Simulation summary

BaSrHf2O6 (Cmmm) by PBEsol → hole mass (harmonic mean over directions) 1.213 m_e
B1 CSi by r²SCAN → density of states within about 0.2 eV of the Fermi level 0.139 states/eV per atom
LiNa3S4Zn2 (Imm2, No. 44), pressure: 20 GPa by PBEsol (remark: doubtful) → hole mass (harmonic mean over directions) 0.594 m_e
ReO3-type F3Sc by CHGNet 0.3.0+D3(BJ) (machine-learned potential) (remark: without LO-TO splitting) → highest zone-center phonon 370 cm-1 [measured: highest zone-centre phonon 520 cm⁻¹ (powder, infrared absorption band)]
NbS3TeW (Pm, No. 6) by optB88-vdW (remark: doubtful: it includes the strain energy of another functional's geometry) → formation energy -0.9 eV/atom
Mo4S7Se (P3m1, No. 156) by GFN1-xTB (tight binding) (remark: doubtful: it relaxed to a cell whose proportions differ from the given one's by over 8%) → elastic constant C13 11.16 GPa, elastic constant C33 79.03 GPa, elastic constant C44 6.72 GPa, Poisson's ratio (Hill average) 0.302
WC-type CTa (P-6m2, No. 187) by PBE → bulk modulus 297 GPa [measured: CTa (Fm-3m): bulk modulus 330 GPa]
Al2LaO6Y (I-42m, No. 121), uniaxial strain ε = -1.6% along [100] by HSE06@PBE → calculated band gap 5.4 eV
AsNb2P (Imm2, No. 44), uniaxial strain ε = -0.75% along [001] by PBE (remark: doubtful) → density of states within about 0.2 eV of the Fermi level 0.188 states/eV per atom
Ga3InP4 (Cm, No. 8), (100)-plane biaxial strain: +2.4% by GLLB-SC → electron effective mass 0.15 m_e
GaSb (P4/mmm) by PBEsol (remark: doubtful) → mean Fermi velocity 10.85 10⁵ m/s
Al3NiRu (I4mm, No. 107), +2% equibiaxial strain in (110), other strain components zero by PBE → mean distance to the nearest neighbour 2.540 Å, shortest distance from Ru to its first shell of neighbours 2.534 Å, longest distance from Ru to its first shell of neighbours 3.117 Å